{"compound": "Sc2ZrAs2Se2", "space_group": "Pmmm", "system": "neutral Sc on the Se site (Sc_Se) (next to 2 Sc and 2 Zr), 28-atom supercell, referenced to the pure elements", "method": "DFT-LDA", "defect formation energy [eV]": -0.92}
{"compound": "TiWGe2Si2", "space_group": "F222", "method": "r2SCAN+D3(BJ)-ATM", "volume [Å³ per atom]": 14.4}
{"compound": "SnO", "system": "two-dimensional (2D) nanosheet", "method": "PW91", "ionization potential [eV]": 5.18}
{"compound": "Pb3GeSe4", "system": "two-dimensional (2D) nanosheet", "method": "r²SCAN", "remark": "doubtful: it includes the strain energy of another functional's geometry", "energy of mixing from GeSe and PbSe as such sheets [meV/atom]": 16.71}
{"compound": "Sb2Te3", "space_group": "R-3m", "system": "two-dimensional (2D) nanosheet, 1L nanosheet", "method": "revPBE+D3(BJ)", "theoretical band gap [eV]": 0.76, "observed": "bulk Sb2Te3 (rhombohedral tetradymite-type, R-3m): band gap 0.26 eV (4.2 K, tunnelling spectroscopy)"}
{"compound": "MoSiC2", "space_group": "P3m1", "system": "neutral Mo monovacancy (V_Mo) (site 1 of 2), simulation box of 32 atoms", "method": "r²SCAN", "mean outward shift of the defect site's first shell of neighbours [Å]": 0.049, "largest shift of a host atom [Å]": 0.115}
{"compound": "In6Al", "space_group": "C2/m", "method": "PW91", "density of states within about 0.2 eV of the Fermi level [states/eV per atom]": 0.455}
{"compound": "MoReSe4", "space_group": "Cm", "method": "PBE+D3(BJ)", "density of states within about 0.2 eV of the Fermi level [states/eV per atom]": 0.415}
{"compound": "YNbO4", "space_group": "P21", "system": "(100) surface, 10.4 Å film", "method": "GGA-PBE", "mean distance to the nearest neighbour [Å]": 1.996, "distance between the film's outermost nuclei [Å]": 9.701, "shortest distance between two atoms [Å]": 1.825}
{"compound": "ordered AlSe0.75S0.25", "space_group": "P3m1", "system": "neutral Al monovacancy (V_Al) (site 2 of 4), simulation box of 32 atoms", "method": "r2SCAN+D3(BJ)", "mean outward shift of the defect site's first shell of neighbours [Å]": -0.654, "largest shift of a host atom [Å]": 1.249}
{"compound": "(10-10)-oriented AuCu3Sn4 surface", "space_group": "P-3m1", "system": "film thickness 7.4 Å", "method": "GGA-PBE", "mean distance to the nearest neighbour [Å]": 2.616, "distance between the film's outermost nuclei [Å]": 5.838, "shortest distance between two atoms [Å]": 2.519}
{"compound": "Ga3PAsSb", "space_group": "Imm2", "system": "neutral Sb monovacancy (V_Sb), simulation box of 30 atoms", "method": "GGA-PBEsol", "mean outward shift of the defect site's first shell of neighbours [Å]": -0.522, "largest shift of a host atom [Å]": 0.652}
{"compound": "(110)-oriented B2 CsI surface", "system": "film thickness 12.7 Å", "method": "GGA-PBEsol", "electron affinity [eV]": 1.49, "observed": "CsI (Pm-3m): electron affinity 0.1 eV"}
{"compound": "Bi2OS2", "space_group": "P4/nmm", "system": "two-dimensional (2D) nanosheet, 1L nanosheet", "method": "rev-vdW-DF2", "electron affinity [eV]": 4.31}
{"compound": "(110)-oriented rutile TiO2 surface", "space_group": "P42/mnm", "system": "film thickness 9.7 Å", "method": "PW91", "electron affinity [eV]": 5.96, "observed": "TiO2 (rutile, P42/mnm): electron affinity 4 eV (single crystal, derived from Au barrier height, assuming effective mass 9 m0, Au Schottky barrier)"}
{"compound": "Mo3CrCN3", "space_group": "P3m1", "system": "O atom occupying a C lattice site (O_C), 1/4 substitution", "method": "r²SCAN", "lattice constant a [Å]": 2.851, "lattice constant c [Å]": 11.02, "mean distance from the doped site to its 6 nearest neighbours [Å]": 2.234, "change in volume per atom [%]": 0.135}
{"compound": "Al3NAs2", "space_group": "I-4m2", "method": "GGA-PBE", "energy of formation [eV per atom]": -0.48}
{"compound": "(010)-oriented Pb3Sn2S5 surface", "space_group": "C2/m", "system": "film thickness 5.8 Å", "method": "DFT-LDA", "theoretical smallest direct gap [eV]": 1.339}
{"compound": "ordered Cd0.5Hg0.5S0.5Se0.5", "space_group": "R3m", "method": "DFT-LDA", "volume [Å³ per atom]": 25.9}
{"compound": "(100)-oriented tetragonal ZrAl3 surface", "system": "film thickness 10.0 Å", "method": "GGA-PBEsol", "surface energy [J/m²]": 1.86}
{"compound": "(10-10)-oriented ordered Sc0.5Al0.5N surface", "space_group": "R-3m", "system": "film thickness 4.4 Å", "method": "GGA-PBE", "ionization potential [eV]": 3.47}
{"compound": "PtTe", "space_group": "R-3m", "system": "two-dimensional (2D) nanosheet, 3 ML", "method": "r2SCAN+D3(BJ)", "work function [eV]": 4.70}
{"compound": "LiHg3", "system": "(0001) surface slab, ~7 Å thick, outermost Hg replaced by Cu", "method": "AM05", "remark": "doubtful", "density of states within about 0.2 eV of the Fermi level [states/eV per atom]": 0.302}
{"compound": "(001)-oriented monoclinic Ni3Se4 surface", "system": "film thickness 10.5 Å", "method": "GGA-PBEsol", "surface energy [J/m²]": 1.04}